Calculations on Sr2Ca2Sb2S (I4/mmm) (on the lattice of Sr2Ca2Bi2S) with PET-OMat-S (machine-learned potential) yield a lowest ω_opt(Γ) (< 0 if imaginary) of 40.33 cm⁻¹. With LDA, we obtain for Sr3Se2Te (#164) (remark: without LO-TO splitting) an ω_max(Γ) of 180 cm⁻¹. With OFR2, we obtain for Pt3In4 (R-3m) (remark: doubtful: it includes the strain energy of another functional's geometry) a formation energy of -0.5 eV/atom. Calculations on PbGeSi2O8 (#71) with PBEsol yield a static relative permittivity of 28. With SevenNet-l3i5 (machine-learned potential), we obtain for ZrHfPbCaO6 (#8) (remark: doubtful: the cell and its end members may not have kept one structure) a mixing enthalpy with respect to Imm2 CaPbHf2O6 and Imm2 CaPbZr2O6 of -0.383 meV per atom. With PBEsol, we obtain for NbLiK2O4 (#82) (remark: without LO-TO splitting) an ω_max(Γ) of 810 cm⁻¹. Calculations on TiNiGe (P-62m) (on the lattice of TiPdGe) with PBEsol (remark: doubtful) yield a ρ_ph(300 K) in the ab plane of 366.9 uOhm cm, a ρ_c (phonon-limited, 300 K) of 168.6 uOhm cm, an electron-phonon coupling constant λ of 0.747 and a 300 K electron mean free path of 2.011 nm. With r²SCAN, we obtain for Al2NiAgTi2 (#187) a density of 5.786 g/cc, a mean NN distance of 2.552 Å, a unit-cell parameter a of 4.346 Å, a unit cell dimension c of 5.549 Å and an average distance from the Ag site to its 11 nearest neighbors of 2.771 Å. With HSE12, we obtain for GeP (P-3m1) a calculated band gap E_g of 0.0 eV. In the lab, GeP (C2/m) shows a band gap of 0.9 eV. Calculations on SnLa2SrO6 (#148) (under uniaxial strain of -3% in the [11-20] direction) with r²SCAN yield a mean atomic volume of 15 Å3/atom. Calculations on Y2Ba2O5 (#12) with EV93 yield an electron effective mass m* of 0.73 m_0. With PBEsol, we obtain for PbHg3S3Te (#31) a calculated band gap E_g of 0.6 eV.